DFT results

rhombohedral Y<sub>2</sub>NiAlO<sub>6</sub> (R-3), +1% (0001) biaxial strain
functional: DFT-PBEsol
net magnetic moment: 0.10 μB/atom

crednerite CuMnO<sub>2</sub>, uniaxial [010] strain of +1.5%
functional: DFT-PBE
remark: doubtful: the smearing may have much effect on the result
net magnetic moment: 1.00 μB/atom

rhombohedral Ag<sub>3</sub>Co<sub>3</sub>MnO<sub>8</sub> (R-3m)
functional: PBE+U
net magnetic moment: 0.20 μB/atom

tetragonal TiCo<sub>2</sub>Ta (P4/mmm), +2.4% shear, axes [001] and [110]
functional: DFT-PBE
net magnetic moment: 0.00 μB/atom

tetragonal Ca<sub>4</sub>V<sub>3</sub>RuO<sub>12</sub> (I4/mmm)
functional: PBE+U
net magnetic moment: 0.05 μB/atom

NiO, nanosheet, uniaxial strain of +1.2% in the sheet plane, transverse to the shortest primitive vector
functional: DFT-PBEsol
net magnetic moment: 0.54 μB/atom

NaCl-type SmO
functional: DFT-PBE
net magnetic moment: 2.94 μB/atom

cubic MgCuMn<sub>4</sub>O<sub>8</sub> (F-43m)
functional: MS2
net magnetic moment: 0.64 μB/atom

monoclinic Li<sub>3</sub>Cu<sub>4</sub>NbO<sub>8</sub> (C2/m), +2.4% [001] uniaxial strain, lateral dimensions fixed
functional: DFT-PBEsol
net magnetic moment: 0.12 μB/atom

hexagonal VReSe<sub>4</sub> (P-6m2)
functional: PBE+D3(BJ)
net magnetic moment: 0.14 μB/atom

LaCrGe3 (P63/mmc), -3% uniaxial strain along [11-20]
functional: vdW-DF-cx
net magnetic moment: 0.27 μB/atom
experimental value: unstrained LaCrGe3 (hexagonal, P63/mmc): saturation moment per atom 0.25 μB

rhombohedral Y<sub>4</sub>Cr<sub>6</sub>Pt<sub>7</sub> (R-3m)
functional: DFT-PBE
net magnetic moment: 0.00 μB/atom

tetragonal VNbMo<sub>2</sub>O<sub>10</sub> (P4mm), +1.2% shear, axes [001] and [100]
functional: DFT-r2SCAN
net magnetic moment: 0.01 μB/atom

orthorhombic Fe<sub>3</sub>Co<sub>2</sub>Pd (Cmmm)
functional: DFT-PBEsol
net magnetic moment: 2.07 μB/atom

rhombohedral Fe<sub>2</sub>CoNi (R-3m)
functional: PW91
net magnetic moment: 1.75 μB/atom

orthorhombic Re<sub>2</sub>FeCu (Pmm2), uniaxial [001] strain of -3.6%
functional: DFT-PBE
net magnetic moment: 0.33 μB/atom

Ni2Pt (Immm), on the lattice of Ru2Pt
functional: DFT-PBEsol
net magnetic moment: 0.60 μB/atom

trigonal FePtNi (P3m1), -1% (0001) biaxial strain
functional: DFT (LDA)
net magnetic moment: 1.20 μB/atom

hexagonal Mn<sub>2</sub>AlAs<sub>3</sub> (P-6m2), at 3 gigapascals
functional: DFT-r2SCAN
net magnetic moment: 1.14 μB/atom

tetragonal CrN (I4/mmm), -1% (001) biaxial strain
functional: DFT (LDA)
net magnetic moment: 0.00 μB/atom

tetragonal Pb<sub>2</sub>MnHgO<sub>4</sub> (P4/mmm)
functional: RPBE
net magnetic moment: 0.00 μB/atom

monoclinic ordered Zr<sub>0.5</sub>Ti<sub>0.5</sub>Cu (Cm), uniaxial [001] strain of -0.5%
functional: DFT (LDA)
net magnetic moment: 0.00 μB/atom

orthorhombic FeCoPtPd (Pmmm), in the FeCoPtNi lattice
functional: DFT-PBEsol
net magnetic moment: 1.30 μB/atom

monoclinic Sb<sub>2</sub>RuAlO<sub>6</sub> (C2/m), at 12 gigapascals
functional: MS2
net magnetic moment: 0.09 μB/atom

orthorhombic Mo<sub>2</sub>FeB<sub>2</sub> (Pmc2<sub>1</sub>)
functional: DFT-PBE
net magnetic moment: 0.00 μB/atom

K6MnSe4 (P63mc), spins alternating (0001) planes
functional: DFT-PBEsol
net magnetic moment: 0.00 μB/atom

BaSrRu2O6 (Imm2), +4.5% shear strain between [001] and [100]
functional: DFT-PBE
net magnetic moment: 0.38 μB/atom

tetragonal Ba<sub>2</sub>RuTaO<sub>6</sub> (P4/mmm)
functional: DFT-r2SCAN
net magnetic moment: 0.11 μB/atom

Mo₂VReS₈ (P6̄m2, hexagonal), +2% equibiaxial strain in (0001)
functional: r²SCAN+rVV10
net magnetic moment: 0.13 μB/atom

Co4Pt3Pd (Pmmm), at 4 GPa
functional: DFT (LDA)
net magnetic moment: 1.04 μB/atom

monoclinic CrNi<sub>2</sub>P<sub>2</sub>O<sub>8</sub> (P2<sub>1</sub>/c)
functional: DFT-r2SCAN
net magnetic moment: 0.00 μB/atom

orthorhombic PbSrRu<sub>2</sub>O<sub>6</sub> (Imm2), in the BaSrRu<sub>2</sub>O<sub>6</sub> lattice
functional: PW91
net magnetic moment: 0.36 μB/atom